DFT results

1. monoclinic Na<sub>2</sub>ZnO<sub>2</sub> [P2<sub>1</sub>/c]: DFT-PBE lattice constant a 7.837 Å, lattice constant b 6.049 Å, lattice constant c 5.805 Å, density 3.473 g/cm³, mean distance to the nearest neighbour 2.114 Å, β of the conventional cell 94.97 °
2. RbPbI2Br [Pmmm], at 1.5 GPa, started as P21/m: DFT (r2SCAN) lattice constant a 4.364 Å, lattice constant b 5.715 Å, lattice constant c 8.336 Å, density 5.003 g/cm³, mean distance to the nearest neighbour 3.230 Å, shortest distance from Pb to another atom 2.857 Å
3. orthorhombic ZrTi<sub>2</sub>VSi<sub>4</sub> [Pmmm]: DFT (r2SCAN) lattice constant a 3.608 Å, lattice constant b 4.349 Å, lattice constant c 7.589 Å, density 4.884 g/cm³, mean distance to the nearest neighbour 2.581 Å, shortest distance from Si to its first shell of neighbours 2.535 Å
4. rhombohedral ordered Sc<sub>0.5</sub>In<sub>0.5</sub>N [R-3m], -2% biaxial strain in the (10-10) plane: DFT-PBE lattice constant a 3.299 Å, lattice constant c 15.45 Å, density 6.529 g/cm³, mean distance to the nearest neighbour 2.252 Å, shortest distance from Sc to its first shell of neighbours 2.233 Å, longest distance from Sc to its first shell of neighbours 2.280 Å
5. CoNiSi4 [R-3m], +1% biaxial strain in the (10-10) plane: DFT-PBE lattice constant a 3.789 Å, lattice constant c 37.77 Å, density 4.835 g/cm³, mean distance to the nearest neighbour 2.309 Å, shortest distance from Co to its first shell of neighbours 2.281 Å, longest distance from Co to its first shell of neighbours 2.353 Å
6. orthorhombic BaSrSnTiO<sub>6</sub> [Pmmm]: DFT-PBEsol lattice constant a 4.030 Å, lattice constant b 5.669 Å, lattice constant c 5.691 Å, density 6.227 g/cm³, mean distance to the nearest neighbour 2.148 Å, shortest distance from Sr to its first shell of neighbours 2.822 Å
7. Mn6Ni16P7 [Fm-3m]: DFT-PBE lattice constant a 10.96 Å; vs experiment: a = 11.031 Å (diffraction)
8. monoclinic ordered Sn<sub>0.5</sub>Si<sub>0.5</sub>O<sub>2</sub> [C2], +3% biaxial strain in the (010) plane: DFT (LDA) lattice constant a 5.318 Å, lattice constant b 9.074 Å, lattice constant c 8.957 Å, density 3.240 g/cm³, mean distance to the nearest neighbour 1.690 Å, shortest distance from Sn to its first shell of neighbours 1.903 Å
9. Cs2Au2Br3Cl3 [Fmm2, #42], -1.2% (100) biaxial strain: DFT-PBE lattice constant a 11.13 Å, lattice constant b 11.55 Å, lattice constant c 10.76 Å, density 4.831 g/cm³, mean distance to the nearest neighbour 2.720 Å, strain normal to the (100) plane 0.805 %
10. LiAuSb [F-43m]: DFT (LDA) lattice constant a 6.263 Å, density 8.805 g/cm³, mean distance to the nearest neighbour 2.712 Å, shortest distance from Sb to its first shell of neighbours 2.712 Å, longest distance from Sb to its first shell of neighbours 2.712 Å; vs experiment: a = 6.328 Å (ordered ternary Zintl phase, fcc)
11. orthorhombic PtNi<sub>2</sub> [Immm]: DFT-PBE lattice constant a 2.667 Å, lattice constant b 3.617 Å, lattice constant c 7.845 Å, density 13.71 g/cm³, mean distance to the nearest neighbour 2.575 Å
12. monoclinic Si<sub>4</sub>CSn<sub>3</sub> [Pm]: DFT (r2SCAN) lattice constant a 5.647 Å, lattice constant b 3.870 Å, lattice constant c 8.040 Å, density 4.541 g/cm³, mean distance to the nearest neighbour 2.240 Å, β of the conventional cell 90.60 °
13. tetragonal ordered AlP<sub>0.6</sub>As<sub>0.4</sub> [I-4m2], -0.75% biaxial strain in the (110) plane: DFT (r2SCAN) lattice constant a 3.931 Å, lattice constant c 27.55 Å, density 2.947 g/cm³, mean distance to the nearest neighbour 2.395 Å, shortest distance from Al to its first shell of neighbours 2.378 Å, longest distance from Al to its first shell of neighbours 2.433 Å
14. orthorhombic MnSeO<sub>4</sub>F [Pnma]: PBE+U lattice constant a 7.630 Å, lattice constant b 6.370 Å, lattice constant c 8.027 Å
15. tetragonal Mg<sub>4</sub>Ir<sub>10</sub>CoNiB<sub>4</sub> [P4/m], -1.2% biaxial strain in the (001) plane: DFT-PBEsol lattice constant a 9.203 Å, lattice constant c 2.911 Å, density 14.69 g/cm³, mean distance to the nearest neighbour 2.266 Å, shortest distance from Co to its first shell of neighbours 2.526 Å, longest distance from Co to its first shell of neighbours 2.526 Å
16. cubic ordered Al<sub>0.75</sub>Ga<sub>0.25</sub>N [Pm-3m]: DFT-PBEsol lattice constant a 4.095 Å, density 4.999 g/cm³, mean distance to the nearest neighbour 2.047 Å, shortest distance from N to its first shell of neighbours 2.047 Å, longest distance from N to its first shell of neighbours 2.047 Å
17. BiScO3 [P4mm]: DFT-PBEsol lattice constant a 3.802 Å, lattice constant c 4.905 Å, density 7.071 g/cm³, mean distance to the nearest neighbour 2.053 Å, shortest distance from Bi to another atom 2.317 Å
18. trigonal SnCSi<sub>2</sub>Te<sub>8</sub> [P3m1]: PBE+D3(BJ) lattice constant a 7.150 Å, lattice constant c 14.57 Å, density 3.109 g/cm³, mean distance to the nearest neighbour 2.435 Å
19. hexagonal ErZn<sub>5</sub> [P6/mmm], -1.5% uniaxial strain along [0001]: DFT-PBE (remark: doubtful: the cells may be in different spin or electronic states, so their differences needn't come from the stated change) lattice constant a 5.362 Å, density 7.899 g/cm³, mean distance to the nearest neighbour 2.681 Å, shortest distance from Er to its first shell of neighbours 3.096 Å, longest distance from Er to its first shell of neighbours 3.397 Å, mean transverse strain 0.337 %; vs experiment: unstrained ErZn5 (P6/mmm): a = 5.388, c = 4.185 Å (diffraction)
20. orthorhombic IrNiSi<sub>2</sub> [Pmn2<sub>1</sub>]: DFT-PBE lattice constant a 3.475 Å, lattice constant b 5.265 Å, lattice constant c 5.919 Å, density 9.418 g/cm³, mean distance to the nearest neighbour 2.369 Å
21. tetragonal Cu<sub>4</sub>TiS<sub>4</sub> [I-42m], at 5 GPa: DFT-PBEsol lattice constant a 5.276 Å, lattice constant c 10.29 Å, density 4.991 g/cm³, mean distance to the nearest neighbour 2.239 Å, shortest distance from S to its first shell of neighbours 2.222 Å, longest distance from S to its first shell of neighbours 2.289 Å
22. W2Se3Te [P3m1]: PBE+D3(BJ) lattice constant a 3.333 Å, lattice constant c 26.05 Å, density 9.701 g/cm³, mean distance to the nearest neighbour 2.570 Å
23. cubic PbCaHfSnO<sub>6</sub> [F-43m]: DFT-PBEsol lattice constant a 8.132 Å, density 7.911 g/cm³, mean distance to the nearest neighbour 2.200 Å
24. Ni4InGaAl2 [Pmmm]: DFT-PBEsol lattice constant a 2.896 Å, lattice constant b 5.864 Å, lattice constant c 5.925 Å, density 7.810 g/cm³, mean distance to the nearest neighbour 2.486 Å